Computed values

At the PET-OMAD-S (machine-learned potential) level, Ga5As2Sb3 (R3m) (under uniaxial strain of +1.5% in the [0001] direction) shows a volume of 26 A^3/atom.
At the PET-OMat-S (machine-learned potential) level, SrSnO3 (Imma) (-1.5% biaxial strain in the (001) plane) shows a volume of 14 A^3/atom. In the lab, unstrained SrSnO3 (Pnma) shows a volume of 13.07 Å³/atom (diffraction).
According to MACE-MPA-0 (machine-learned potential), LiNbO3-type MgTiO3 (R3c) has a volume of 11 A^3/atom. In the lab, MgTiO3 (R-3) shows a volume of 10.25 Å³/atom (diffraction).
At the r²SCAN level, hcp Cd (P63/mmc) shows a volume of 22 A^3/atom. When it is measured, the volume is 21.59 Å³/atom (diffraction).
According to PBE, MoZrN2 (Pnnm) has a volume of 11 A^3/atom.
At the r²SCAN level, CoPtPd2Ni4 (P4mm) shows a volume of 12 A^3/atom.
According to r²SCAN, CoPt3Ge4 (Pm) (+1.5% biaxial strain in the (001) plane) has a volume of 16 A^3/atom.
At the rev-vdW-DF2 level, Sn6S5Se (Amm2) (biaxial ε_∥ = -3%, (001) plane) shows a volume of 24 A^3/atom.
At the optB88-vdW level, HfIr3 (Pm-3m) shows a volume of 16 A^3/atom. When it is measured, the volume is 15.23 Å³/atom (diffraction).
At the SevenNet-l3i5 (machine-learned potential) level, GeBi2Te4 (I-4m2) shows a volume of 34 A^3/atom. In the lab, GeBi2Te4 (R-3m) shows a volume of 29.61 Å³/atom (diffraction).
At the MACE-MPA-0 (machine-learned potential) level, Pt3Ag intermetallic (Pm-3m) shows a volume of 16 A^3/atom. When it is measured, the volume is 14.83 Å³/atom (diffraction).
According to LDA, fcc Ca (Fm-3m) has a volume of 38 A^3/atom. When it is measured, the volume is 43.34 Å³/atom (diffraction).